Computed values

With DFT (PBEsol), we obtain for tetragonal Ru3Nb (P4/mmm) (-1.6% biaxial strain in the (001) plane) a unit-cell parameter a of 3.788 angstrom and a c-axis lattice parameter of 3.919 angstrom. Calculations on Pb substituting for Bi (site 1 of 2) in monoclinic BaBiO3 (C2/m) (25% Pb) with DFT (PBEsol) yield a unit-cell parameter a of 10.58 angstrom, a b lattice parameter of 6.106 angstrom, a c-axis lattice parameter of 6.157 angstrom, a doped-site bond distance d_avg, averaged over the 6 nearest neighbours of 2.208 angstrom and a relative change in mean atomic volume of -1.109 %. Measurements on unstrained LiKTe (P4/nmm) find a = 4.839, c = 7.717 Å (diffraction). With DFT (PBE), we obtain for tetragonal LiKTe (P4/nmm) (-1% biaxial strain in the (001) plane) a unit-cell parameter a of 4.795 angstrom and a c-axis lattice parameter of 7.834 angstrom. Calculations on germanium replacing antimony in ullmannite-type PdSbS (substituted fraction x = 1/8) with r2SCAN meta-GGA yield a unit-cell parameter a of 6.205 angstrom, a doped-site bond distance d_avg, averaged over the 4 nearest neighbours of 2.500 angstrom and a relative change in mean atomic volume of -1.737 %. With rev-vdW-DF2, we obtain for GeSe2 (P-3m1) a unit-cell parameter a of 3.624 angstrom and a c-axis lattice parameter of 6.052 angstrom. Experimentally, SnAg2BaSe4 (I222) has a = 7.116, b = 7.499, c = 8.337 Å (on the paper's own axes). With r2SCAN meta-GGA, we obtain for orthorhombic SnAg2BaSe4 (I222) a unit-cell parameter a of 7.140 angstrom, a b lattice parameter of 7.583 angstrom and a c-axis lattice parameter of 8.455 angstrom. With DFT (PBE), we obtain for niobium replacing zirconium in alpha-zirconium monosilicide (biaxial ε_∥ = -0.75% on (010), 12.5% Nb) a unit-cell parameter a of 6.965 angstrom, a b lattice parameter of 3.790 angstrom, a c-axis lattice parameter of 5.282 angstrom, a doped-site bond distance d_avg, averaged over the 7 nearest neighbours of 2.748 angstrom and a relative change in mean atomic volume of -0.830 %. As measured, Si (Fd-3m) has a = 5.431 Å (cubic (FCC lattice)). With DFT (PBE), we obtain for diamond cubic Si (Fd-3m) a unit-cell parameter a of 5.470 angstrom. As measured, LiCoO2 (R-3m) has a = 2.817, c = 14.059 Å (powder). With DFT (PBEsol), we obtain for HT-LCO a unit-cell parameter a of 2.815 angstrom and a c-axis lattice parameter of 13.80 angstrom. Measurements on CsCNS (Pnma) find a = 7.978, b = 6.332, c = 8.332 Å (diffraction, on the paper's own axes). Calculations on orthorhombic CsCNS (Pnma) with DFT (PBEsol) yield a unit-cell parameter a of 7.943 angstrom, a b lattice parameter of 6.244 angstrom and a c-axis lattice parameter of 8.264 angstrom. Calculations on tetragonal NiCoHfSi2 (I-4m2) with DFT (PBE) yield a unit-cell parameter a of 3.733 angstrom, a c-axis lattice parameter of 9.702 angstrom, a calculated density of 8.654 g/cc, a ⟨d_NN⟩ of 2.382 angstrom and a minimum distance between any two atoms of 2.257 angstrom. With r2SCAN meta-GGA, we obtain for Y substituting for Mg (site 2 of 2) in Mg2CdZn2O5 (Cm) (16.7% Y) a unit-cell parameter a of 10.99 angstrom, a b lattice parameter of 3.345 angstrom, a c-axis lattice parameter of 8.212 angstrom, a doped-site bond distance d_avg, averaged over the 4 nearest neighbours of 2.143 angstrom and a relative change in mean atomic volume of 3.688 %. With DFT (PBE), we obtain for orthorhombic TiZrN (Cmmm) a unit-cell parameter a of 7.029 angstrom, a b lattice parameter of 7.677 angstrom and a c-axis lattice parameter of 3.175 angstrom. Calculations on tetragonal SnNa3 (I4/mmm) with DFT (PBEsol) yield a unit-cell parameter a of 4.802 angstrom and a c-axis lattice parameter of 9.506 angstrom. Experimentally, TaC (fcc, Fm-3m) has a density of 14.5 g/cm³. Calculations on WC-type tantalum monocarbide with r2SCAN meta-GGA yield a unit-cell parameter a of 3.045 angstrom, a c-axis lattice parameter of 2.864 angstrom, a calculated density of 13.93 g/cc, a ⟨d_NN⟩ of 2.267 angstrom and an average distance between C and its 6 nearest neighbours of 2.267 angstrom. With DFT (PBEsol), we obtain for hexagonal ZrNbN2 (P-6m2) a unit-cell parameter a of 3.042 angstrom, a c-axis lattice parameter of 5.516 angstrom, a calculated density of 7.971 g/cc, a ⟨d_NN⟩ of 2.215 angstrom and a minimum distance between any two atoms of 2.197 angstrom.